Within PBE+D3(BJ), a nanosheet of Hf2SSe2Te (space group Pm, #6) (1 layer) is found to have a workfunction of 4.8 eV.
Within SCAN, a (100)-oriented film of Ni4WHf (about 8 Å thick ({001} on the underlying tetragonal axes), with Pt for the outermost Ni) is found to have a workfunction of 5.2 eV.
The (0001) surface plane of Sn2Mo (space group P6222, #180) (4.9 Å film) was studied in LDA, where its workfunction equals 4.5 eV.
The (0001) surface of Ge (space group P63/mmc) (7.4 Å film) was studied in PBEsol, where its workfunction equals 3.8 eV. Experiment gives Ge (Fd-3m) a work function of 4.56 eV.
Within WC, As at the Te position (As_Te) in a sheet of HfSeTe (14.3% As) is found to have a workfunction of 5.2 eV.
Within PBEsol, In at the Sn position (In_Sn) in a sheet of SnZrPtSe6 (1 in 4) is found to have a workfunction of 5.7 eV.
Within PBE, the (10-11) surface plane of Sn4As3 (space group R-3m, #166) (7.2 Å film) is found to have a workfunction of 4.3 eV.
The (010) surface plane of WHfO4 (space group Cmmm, #65) (3.5 Å film) was studied in r2SCAN, where its workfunction equals 4.7 eV.
Within PBEsol, the (001) surface of Sr2AuC (space group Cmcm) (7.5 Å film) is found to have a workfunction of 3.0 eV.
Within PBEsol, the (110) surface plane of zincblende TaC (5.1 Å film) is found to have a workfunction of 4.1 eV. As measured, TaC (Fm-3m) has a work function of 3.8 eV.
The (110) surface plane of K (space group Im-3m, #229) (7.5 Å film) was studied in r2SCAN, where its workfunction equals 2.4 eV. As measured, the (110) surface of K (Im-3m) has a work function of 2.39 eV (single crystal, (110) face).
Within PBEsol, the (100) surface plane of Bi4AuSn4Cu (space group C2, #5) (13.2 Å film) is found to have a workfunction of 4.2 eV.
Within PBEsol, the (11-20) surface of Pb3S2Se (space group P-3m1) (6.3 Å film) is found to have a workfunction of 4.2 eV.
A nanosheet of W2NbS6 was studied in r2SCAN, where its workfunction equals 5.9 eV.
Within PBE, the (110) surface plane of rocksalt InN (space group Fm-3m, #225) (10.0 Å film) is found to have a workfunction of 4.5 eV.
Within LDA, the (001) surface plane of Au2Nb3 (space group I4/mmm, #139) (15.1 Å film) is found to have a workfunction of 5.1 eV.
Within PBEsol, the (110) surface of Cu (space group Fm-3m) (9.0 Å film) is found to have a workfunction of 4.5 eV. Experiment gives it a work function of 4.5 eV (single crystal, (110) face, angle-resolved photoemission).
Within rev-vdW-DF2, a (110)-oriented film of WCs2Cl6 (about 7 Å thick, with F for the outermost Cl) is found to have a workfunction of 3.5 eV.
The (100) surface plane of monoclinic CoGe (space group C2/m, #12) (11.3 Å film) was studied in LDA, where its workfunction equals 4.8 eV.
The (100) surface of NbW2 (space group Fmmm) (4.8 Å film) was studied in r2SCAN, where its workfunction equals 3.9 eV.
Within PBE, the (110) surface plane of CsCl-type AlRh (8.5 Å film) is found to have a workfunction of 4.8 eV.
The (100) surface plane of Mo2Ti2CN (space group I-4m2, #119) (6.4 Å film) was studied in RPBE, where its workfunction equals 3.4 eV.
Within PBE+D3(BJ), a nanosheet of Pt2S2SeTe (space group P3m1, #156) (2 layers) (remark: doubtful) is found to have a workfunction of 5.7 eV.
Within r2SCAN, the (0001) surface plane of Te-I (4.0 Å film) is found to have a workfunction of 4.3 eV. Measurements on Te (P3121) find a work function of 4.95 eV.
Within LDA, a nanosheet of MoSe2 (space group P21/m, #11) (1 layer) (remark: doubtful: the k-mesh, or the interpolation on it, may be too coarse) is found to have a workfunction of 5.3 eV. As measured, MoSe2 (hexagonal monolayer, P63/mmc) has a work function of 4.35 eV (monolayer, film, 300 K, UPS).
The (100) surface plane of NiPdGeSi (space group Pmn21, #31) (6.9 Å film) was studied in BLYP, where its workfunction equals 4.1 eV.
A nanosheet of ordered Hf0.5Ti0.5Se2 (space group C2/m, #12) (1 layer) was studied in PBE+D3(BJ), where its workfunction equals 5.2 eV.
Within PBEsol, the (110) surface plane of CaF2-type CoSi2 (5.6 Å film) is found to have a workfunction of 5.0 eV. Measurements on CoSi2 (Fm-3m) find a work function of 4.77 eV (photoemission in ultrahigh vacuum).
Within revPBE, the (11-20) surface plane of niccolite (NiAs) (5.5 Å film) is found to have a workfunction of 4.6 eV.
Within PBEsol, a neutral vacant Y site (Va_Y) in a sheet of YCI (24-atom cell) (remark: doubtful) is found to have a workfunction of 5.3 eV.
Within PBEsol, the (10-11) surface plane of GeSb2Se2Te2 (space group R-3m, #166) (3.5 Å film) is found to have a workfunction of 4.8 eV.
The (110) surface plane of rocksalt ZrN (4.8 Å film) was studied in AM05, where its workfunction equals 2.5 eV. When ZrN (Fm-3m) is measured, the work function is 3.9 eV.